Computed values

crystal, space group, system, functional, calculated band gap [eV], experiment
half-Heusler yttrium platinum antimonide, -, -, HSE06, 0.66, band gap = 0.16 eV (high-temperature resistivity)
Pb3HfSn2O9, P4/mmm, -, HSE06@PBE, 3.12, -
cubic strontium hafnate, -, -, mBJ, 5.21, band gap = 6.1 eV (cubic perovskite)
Sr2OBr2, Cmmm, -, LAK, 3.79, -
CrI3, -, "sheet, +1.5% biaxial strain in its plane", PBE, 1.30, -
Re2MoO9, Cmmm, lattice parameters set to W2MoO9 values, PBEsol, 0.00, -
ordered Hf0.75Zr0.25O2, Amm2, -, HSE06@PBE, 6.39, -
Na6ZnTl2, C2/m, -, PBEsol, 0.00, -